crystal  symmetry  system  functional  remark  result  observed
Zr3S  R-3c  -  PBEsol  -  density 6.022 g/cc; average distance from each atom to its closest neighbor 2.450 Å; a 5.843 Å; cell parameter along the c axis 17.11 Å; average S-site bond length (6 nearest neighbors) 2.450 Å  -
MnFeCo  I4mm  +2% uniaxial strain along [100]  PBEsol  -  density 8.468 g/cc; average distance from each atom to its closest neighbor 2.420 Å; minimum first-shell distance around Co 2.413 Å; longest Co–neighbour distance in the first coordination sphere 2.436 Å; average strain perpendicular to the loading direction -0.813 %  -
Mn2TiO4 spinel  Fd-3m  -  PBEsol  not the ground state  density 4.669 g/cc; average distance from each atom to its closest neighbor 1.940 Å; a 8.577 Å; average Mn-site bond length (6 nearest neighbors) 2.143 Å  density = 4.506 g/cm³ (β, cubic spinel, X-ray density), a = 8.69 Å (H1_1 (spinel type), diffraction)
GdRh5  P6/mmm  -  PBEsol  -  density 11.32 g/cc; average distance from each atom to its closest neighbor 2.656 Å; a 5.165 Å; cell parameter along the c axis 4.266 Å; average Rh-site bond length (first coordination sphere) 2.596 Å  a = 5.168, c = 4.306 Å (diffraction)
NbWMoSi6  Fmm2  -  PBEsol  -  density 7.293 g/cc; average distance from each atom to its closest neighbor 2.615 Å; a 4.552 Å; lattice parameter b 7.931 Å; cell parameter along the c axis 13.65 Å; average Nb-site bond length (10 nearest neighbors) 2.637 Å  -
S  P3121  -  PBE  -  density 1.564 g/cc; average distance from each atom to its closest neighbor 2.071 Å; cell parameter along the c axis 4.406 Å; average S-site bond length (2 nearest neighbors) 2.071 Å  S (S8 molecular solid, Fddd): density = 2.07 g/cm³ (298 K)
MnPtTe2  P-3m1  -  PBE  -  density 9.411 g/cc; average distance from each atom to its closest neighbor 2.832 Å; a 4.268 Å; cell parameter along the c axis 5.651 Å; average Mn-site bond length (8 nearest neighbors) 2.835 Å  -
B2 NiBe  -  -  PBEsol  -  density 6.514 g/cc; average distance from each atom to its closest neighbor 2.238 Å; a 2.584 Å; average Be-site bond length (8 nearest neighbors) 2.238 Å  density = 6.25 g/cm³ (B2), a = 2.603 Å (B2 (CsCl type))
BaInP  I41md  -  PBEsol  -  density 5.380 g/cc; average distance from each atom to its closest neighbor 2.838 Å; a 4.813 Å; cell parameter along the c axis 15.09 Å; average P-site bond length (3 nearest neighbors) 2.650 Å  -
Sc2YAl3O9  Cmmm  -  PBE  -  density 4.496 g/cc; average distance from each atom to its closest neighbor 1.932 Å; a 5.193 Å; lattice parameter b 15.64 Å; cell parameter along the c axis 3.671 Å; average Sc-site bond length (12 nearest neighbors) 2.588 Å  -
LiCoO2  P4/mmm  -  PBEsol  -  density 5.233 g/cc; average distance from each atom to its closest neighbor 1.872 Å; a 2.880 Å; cell parameter along the c axis 3.744 Å; shortest interatomic distance involving Co 1.872 Å  LiCoO2 (R-3m): density = 5.1 g/cm³
Dy2Hf2O7  Fd-3m  +1.5% uniaxial strain along [110]  PBEsol  -  density 9.308 g/cc; average distance from each atom to its closest neighbor 2.108 Å; minimum first-shell distance around O 2.049 Å; longest O–neighbour distance in the first coordination sphere 2.267 Å; average strain perpendicular to the loading direction -0.408 %  -
Ta2N  I41/amd  -  PBEsol  -  density 16.06 g/cc; average distance from each atom to its closest neighbor 2.142 Å; a 4.374 Å; cell parameter along the c axis 8.125 Å; average Ta-site bond length (3 nearest neighbors) 2.174 Å  Ta2N (hexagonal): density = 15.8 g/cm³
Ta2NbN3  P-62m  -  PBEsol  -  density 12.25 g/cc; average distance from each atom to its closest neighbor 2.082 Å; a 5.184 Å; cell parameter along the c axis 2.895 Å; average Nb-site bond length (3 nearest neighbors) 2.046 Å  -
InB2N3  P63/mmc  -  rev-vdW-DF2  -  density 4.026 g/cc; average distance from each atom to its closest neighbor 1.850 Å; a 2.575 Å; cell parameter along the c axis 25.63 Å; average In-site bond length (6 nearest neighbors) 2.575 Å  -
B2 NiAl  Pm-3m  +1.5% biaxial strain in the (001) plane  PBEsol  -  density 6.003 g/cc; average distance from each atom to its closest neighbor 2.488 Å; minimum first-shell distance around Al 2.488 Å; longest Al–neighbour distance in the first coordination sphere 2.488 Å; ε_zz (z normal to the (001) plane) -1.948 %  unstrained NiAl (B2, Pm-3m): density = 5.9 g/cm³ (approximate)
Mg3Zn5Te8  Pm  -  PBE  -  density 4.488 g/cc; average distance from each atom to its closest neighbor 2.696 Å; a 7.563 Å; lattice parameter b 8.957 Å; cell parameter along the c axis 7.760 Å; lattice angle β of the conventional cell 90.26 degrees  -
ordered Hf0.25Zr0.75N  P-6m2  -  r²SCAN  -  density 8.844 g/cc; average distance from each atom to its closest neighbor 2.280 Å; a 3.173 Å; cell parameter along the c axis 21.89 Å  -
Heusler Co2FeGe  Fm-3m  -  PBEsol  -  density 8.998 g/cc; average distance from each atom to its closest neighbor 2.453 Å; a 5.666 Å; average Ge-site bond length (8 nearest neighbors) 2.453 Å  a = 5.743 Å
K4InTaCl12  R-3m  -  PBEsol  -  density 2.857 g/cc; average distance from each atom to its closest neighbor 2.591 Å; a 7.066 Å; cell parameter along the c axis 35.39 Å; average In-site bond length (6 nearest neighbors) 2.514 Å  -
NiS  P42/mmc  -  PBEsol  -  density 4.934 g/cc; average distance from each atom to its closest neighbor 2.170 Å; a 3.275 Å; cell parameter along the c axis 5.697 Å; average Ni-site bond length (4 nearest neighbors) 2.170 Å  NiS (rhombohedral, R3m): density = 5.374 g/cm³ (calculated from X-ray cell)
CuSbS2  R3m  -  PBE  -  density 4.607 g/cc; average distance from each atom to its closest neighbor 2.385 Å; a 3.797 Å; average S-site bond length (first coordination sphere) 2.262 Å  CuSbS2 (chalcostibite, Pnma): density = 4.95 g/cm³
Co5Pt3Ni2  P2/m  -  LDA  -  density 14.18 g/cc; average distance from each atom to its closest neighbor 2.441 Å; a 6.205 Å; lattice parameter b 2.585 Å; cell parameter along the c axis 7.541 Å; lattice angle β of the conventional cell 105.1 degrees  -
enargite-type Cu3PS4  -  -  PBEsol  -  density 4.298 g/cc; average distance from each atom to its closest neighbor 2.156 Å; a 7.185 Å; lattice parameter b 6.260 Å; cell parameter along the c axis 6.011 Å; average Cu-site bond length (4 nearest neighbors) 2.268 Å  a = 7.282, b = 6.339, c = 6.075 Å (diffraction, on the paper's own axes)
Mo2WSe9  P-3m1  -  PBEsol  -  density 5.149 g/cc; average distance from each atom to its closest neighbor 2.434 Å; a 6.909 Å; cell parameter along the c axis 8.477 Å; average Se-site bond length (2 nearest neighbors) 2.444 Å  -
LiAlSn2O6  P4/mmm  -  PBE  -  density 4.747 g/cc; average distance from each atom to its closest neighbor 2.152 Å; a 3.996 Å; cell parameter along the c axis 8.046 Å; average Sn-site bond length (6 nearest neighbors) 2.027 Å  -
CdZnGe2O6  R3  -  PBEsol  -  density 6.537 g/cc; average distance from each atom to its closest neighbor 1.930 Å; a 5.067 Å; cell parameter along the c axis 14.37 Å; average Ge-site bond length (6 nearest neighbors) 1.917 Å  -
SiSnO4  Pmn21  -  PBE  -  density 5.700 g/cc; average distance from each atom to its closest neighbor 1.875 Å; a 2.987 Å; lattice parameter b 9.188 Å; cell parameter along the c axis 4.475 Å; average Si-site bond length (6 nearest neighbors) 1.855 Å  -
W6HgSiSe6  P-6  -  PBE  -  density 10.09 g/cc; average distance from each atom to its closest neighbor 2.701 Å; a 8.685 Å; cell parameter along the c axis 4.550 Å; average Hg-site bond length (12 nearest neighbors) 3.410 Å  -
MgCu2-type ScAl2  -  -  PBE  -  density 3.008 g/cc; average distance from each atom to its closest neighbor 2.837 Å; a 7.588 Å; average Al-site bond length (6 nearest neighbors) 2.683 Å  density = 3.017 g/cm³ (X-ray density), a = 7.58 Å (powder XRD)
V3Fe3Co2  P-4m2  -  PBEsol  -  density 8.006 g/cc; average distance from each atom to its closest neighbor 2.432 Å; a 4.014 Å; cell parameter along the c axis 5.642 Å; average V-site bond length (8 nearest neighbors) 2.456 Å  -
GeSnO3  Pm-3m  -  PBEsol  -  density 6.214 g/cc; average distance from each atom to its closest neighbor 2.165 Å; a 3.999 Å; average Sn-site bond length (6 nearest neighbors) 2.000 Å  -